How well do first-principles methods describe Mg3As2 (Pn-3m)?

### Lattice constant a
| source | value | notes |
|---|---|---|
| DFT-PBE | 6.215 Å | calculated |
| DFT (r2SCAN) | 6.163 Å | calculated |
| DFT-PBEsol | 6.163 Å | calculated |
| measured | 6.1 Å | diffraction |

### Volume
| source | value | notes |
|---|---|---|
| SevenNet-0 (machine-learned potential) | 24.08 Å³/atom | calculated |
| DFT-PBEsol | 23.4 Å³/atom | calculated |
| PET-OMat-S (machine-learned potential) | 24.07 Å³/atom | calculated |
| PBE+D3 | 23.07 Å³/atom | calculated |
| DFT (LDA) | 23.09 Å³/atom | calculated |
| PET-OMat-S+D3(BJ) (machine-learned potential) | 22.99 Å³/atom | calculated |
| DFT (r2SCAN) | 23.41 Å³/atom | calculated |
| DFT-PBE | 24.07 Å³/atom | calculated |
| SCAN | 23.18 Å³/atom | calculated |
| r²SCAN+D3(BJ) | 22.97 Å³/atom | calculated |
| MACE-MPA-0 (machine-learned potential) | 24.45 Å³/atom | calculated |
| PW91 | 23.95 Å³/atom | calculated |
| PBEsol+D3(BJ) | 22.55 Å³/atom | calculated |
| rSCAN | 23.44 Å³/atom | calculated |
| measured | 22.70 Å³/atom | diffraction |